Computed values

Calculations on BaAgLiSe2 (#67) with SevenNet-l3i5+D3(BJ) (machine-learned potential) yield an average volume per atom of 24.5 Å^3/atom.
With DFT (LDA), we obtain for Ga2TeS (#123) an average volume per atom of 20.9 Å^3/atom.
With DFT-r2SCAN, we obtain for LaCr2SiGeC (#99) a bulk modulus K of 132 GPa.
Calculations on SrAuP (#194) with CAM-B3LYP yield a calculated minimum vertical band gap of 2.295 eV.
Calculations on MoCrPt6 (P4/mmm) (+2% biaxial strain in the (100) plane) with BEEF-vdW yield a magnetic moment of 0.54 Bohr magnetons per atom.
With BLYP, we obtain for Tl2ZnF4 (#139) an average volume per atom of 18.6 Å^3/atom.
Calculations on tungsten diboride (#166) with DFT-r2SCAN yield a bulk modulus K of 322 GPa. Experimentally, WB2 (P63/mmc) has a bulk modulus of 349 GPa (powder, ultrasonic).
Calculations on AuInGeSe2S2 (#5) (uniaxial [100] strain of +1.6%, laterally clamped) with DFT (LDA) yield an electron band mass of 0.11 m_0.
Calculations on C8H5ClAs4 (#2) with DFT (LDA) (remark: doubtful: it includes the strain energy of another functional's geometry) yield a formation energy of 0.38 eV per atom.
With HSEsol, we obtain for InGa4AlP6 (Pmm2) a calculated minimum vertical band gap of 2.139 eV and a median photon energy hν for optical transitions of 5.164 eV.
Calculations on CoPd2PtGe8 (#5) with MS-B86bl yield a density of states N(E) averaged over approximately EF ± 0.4 eV of 0.330 states/eV per atom.
Calculations on Y2ScGaN4 (#25) with DFT-r2SCAN yield an average volume per atom of 12.7 Å^3/atom.